First-principles data

Q: What does LDA give for BN [F-43m, no. 216]?
A: The VRH shear modulus G is 405.2 GPa and the aggregate Young's modulus Y (VRH) is 905.3 GPa.
Experiment gives it a shear modulus of 405 GPa (cubic, polycrystal, 298 K, binderless sintered, grain size 2-12 um) and a Young's modulus of 890 GPa (cubic, polycrystal, sintered single-phase compact).

Task: estimate the MACE-MPA-0 (machine-learned potential) result for InGaNAs [R3m, no. 160].
Answer: VRH shear modulus G 28.93 GPa, aggregate Young's modulus Y (VRH) 76.68 GPa, C11 129.8 GPa, C12 52.88 GPa, C13 42.12 GPa and C33 125.7 GPa

Q: What does Stillinger-Weber (force field) give for ordered HgSe<sub>0.5</sub>Te<sub>0.5</sub> [P3m1, no. 156] (on the lattice of Cd2SeTe)?
A: The VRH shear modulus G is 16.02 GPa, the aggregate Young's modulus Y (VRH) is 43.13 GPa, the C11 is 68.98 GPa, the C12 is 37.24 GPa, the C13 is 33.80 GPa and the C33 is 73.35 GPa.

Q: What does Stillinger-Weber (force field) give for HgZn<sub>2</sub>SeTe<sub>2</sub> [I-4m2, no. 119]?
A: The VRH shear modulus G is 20.65 GPa, the aggregate Young's modulus Y (VRH) is 55.19 GPa, the C11 is 76.33 GPa, the C12 is 39.39 GPa, the C13 is 48.35 GPa and the C33 is 82.57 GPa.

Task: estimate the SevenNet-l3i5 (machine-learned potential) result for ordered W<sub>0.75</sub>Mo<sub>0.25</sub>TiSi<sub>2</sub> [Pm, no. 6].
Answer: VRH shear modulus G 67.18 GPa, aggregate Young's modulus Y (VRH) 180.4 GPa, VRH Poisson's ratio 0.342, longitudinal acoustic velocity (polycrystalline average) 6.069 km s⁻¹, transverse sound velocity v<sub>t</sub> of the polycrystalline aggregate 2.971 km s⁻¹ and Debye temperature from elastic constants 407.4 K

Task: estimate the MACE-MPA-0 (machine-learned potential) result for Ta<sub>2</sub>RuCN<sub>2</sub> [Cm, no. 8].
Answer: VRH shear modulus G 66.86 GPa and aggregate Young's modulus Y (VRH) 180.1 GPa

Task: estimate the PET-OMat-S (machine-learned potential) result for CsCl-type AgLi [Pm-3m].
Answer: VRH shear modulus G 11.90 GPa, aggregate Young's modulus Y (VRH) 32.44 GPa, C11 43.28 GPa, C12 37.59 GPa, C44 27.51 GPa and VRH Poisson's ratio 0.363

Task: estimate the PBE result for Sc3InN4 [I4/mmm].
Answer: VRH shear modulus G 128.9 GPa, aggregate Young's modulus Y (VRH) 314.7 GPa, C11 331.2 GPa, C12 116.4 GPa and C13 117.9 GPa

Q: What does SevenNet-l3i5 (machine-learned potential) give for PdPtGeSi [P4mm, no. 99] (remark: doubtful: it relaxed to a cell whose proportions differ from the given one's by over 8%)?
A: The VRH shear modulus G is 19.93 GPa, the aggregate Young's modulus Y (VRH) is 57.18 GPa, the VRH Poisson's ratio is 0.434, the longitudinal acoustic velocity (polycrystalline average) is 4.005 km s⁻¹, the transverse sound velocity v<sub>t</sub> of the polycrystalline aggregate is 1.365 km s⁻¹ and the Debye temperature from elastic constants is 184.9 K.

Q: What does PET-OMat-S (machine-learned potential) give for NiCoPtAl3 [P4mm]?
A: The VRH shear modulus G is 64.22 GPa, the aggregate Young's modulus Y (VRH) is 171.3 GPa, the C11 is 235.2 GPa, the C12 is 121.7 GPa, the C13 is 157.2 GPa and the C33 is 200.6 GPa.

Task: estimate the PET-MAD-S 1.6 (machine-learned potential) result for ordered SnS<sub>1.25</sub>Se<sub>0.75</sub> [Cm, no. 8].
Answer: VRH shear modulus G 25.93 GPa, aggregate Young's modulus Y (VRH) 64.95 GPa, VRH Poisson's ratio 0.253, longitudinal acoustic velocity (polycrystalline average) 4.017 km s⁻¹, transverse sound velocity v<sub>t</sub> of the polycrystalline aggregate 2.311 km s⁻¹ and Debye temperature from elastic constants 261.8 K

Task: estimate the r2SCAN result for ordered Ge<sub>0.125</sub>Si<sub>0.875</sub> [Pm, no. 6] (on the lattice of PbSi7).
Answer: VRH shear modulus G 61.99 GPa, aggregate Young's modulus Y (VRH) 141.3 GPa, VRH Poisson's ratio 0.140, longitudinal acoustic velocity (polycrystalline average) 7.653 km s⁻¹ and transverse sound velocity v<sub>t</sub> of the polycrystalline aggregate 4.952 km s⁻¹

Q: What does SevenNet-l3i5 (machine-learned potential) give for TeSiO<sub>4</sub> [Cmmm, no. 65]?
A: The VRH shear modulus G is 93.02 GPa and the aggregate Young's modulus Y (VRH) is 246.5 GPa.

Q: What does SevenNet-l3i5 (machine-learned potential) give for LiRuPb<sub>2</sub> [Fm-3m, no. 225]?
A: The VRH shear modulus G is 7.61 GPa, the aggregate Young's modulus Y (VRH) is 22.20 GPa, the C11 is 97.62 GPa, the C12 is 84.25 GPa, the C44 is 8.30 GPa and the VRH Poisson's ratio is 0.458.

Q: What does PET-OMAD-S (machine-learned potential) give for Sc [Fm-3m, no. 225]?
A: The VRH shear modulus G is 24.03 GPa, the aggregate Young's modulus Y (VRH) is 61.99 GPa, the C11 is 72.29 GPa, the C12 is 37.69 GPa, the C44 is 29.94 GPa and the VRH Poisson's ratio is 0.290.
In experiments on Sc (P63/mmc), the shear modulus is 29.1 GPa (CRC handbook value) and the Young's modulus is 74.4 GPa (CRC handbook value). In experiments on Sc (α, P63/mmc), the Poisson's ratio is 0.279.

Q: What does PET-OMat-S (machine-learned potential) give for La<sub>2</sub>ScFeO<sub>6</sub> [R-3, no. 148]?
A: The VRH shear modulus G is 55.52 GPa, the aggregate Young's modulus Y (VRH) is 146.3 GPa, the C11 is 246.0 GPa, the C12 is 113.4 GPa, the C13 is 66.22 GPa and the C33 is 227.9 GPa.